Calculated properties

- rhombohedral CdTi(BO3)2 (R-3): r2SCAN meta-GGA calculated least direct gap 3.28 eV
- rhombohedral LiMnWCl6 (R3): r2SCAN+U calculated least direct gap 4.30 eV
- rhombohedral BaZn(CO3)2 (R-3c): PBE0 calculated least direct gap 6.76 eV, density 4.27 g/cm³, energy above competing phases 19 meV/atom
- orthorhombic Cs2ThF6 (Imm2): HSE06 hybrid DFT calculated least direct gap 7.54 eV, density 4.61 g/cm³
- cubic Cs3Sb: HSE06 hybrid DFT calculated least direct gap 1.76 eV; vs measured: Cs3Sb (alloy, Fd-3m): band gap = 1.6 eV (300 K)
- spinel Li2MnCl4: r2SCAN+rVV10 calculated least direct gap 4.06 eV
- Cs5BiCrO3 (P21/m): r2SCAN meta-GGA calculated least direct gap 0.37 eV
- Ba2MgF6 (P-3m1): HSE06 hybrid DFT calculated least direct gap 9.73 eV, density 5.27 g/cm³, energy above competing phases 36 meV/atom
- RuC3O4Br2 (Cm): r2SCAN+rVV10 calculated least direct gap 2.04 eV
- Cs2NaLuCl6 (R-3m): HSE06 hybrid DFT calculated least direct gap 6.86 eV
- rhombohedral FeTeI7 (R3m): GGA-PBE calculated least direct gap 0.92 eV
- beta-BiI: HSE06 hybrid DFT calculated least direct gap 1.24 eV; vs measured: band gap = 0.14 eV (ARPES on cleaved)
- tetragonal HeLaOBr (P4/nmm): HSE06 hybrid DFT calculated least direct gap 5.66 eV
- hexagonal TlLuMg2O5 (P63/mmc): HSE06 hybrid DFT calculated least direct gap 2.25 eV
- cubic CsCaAlF6 (F-43m): GGA-PBE calculated least direct gap 7.20 eV
- tetragonal CsTlO2 (P41212): HSE06 hybrid DFT calculated least direct gap 2.52 eV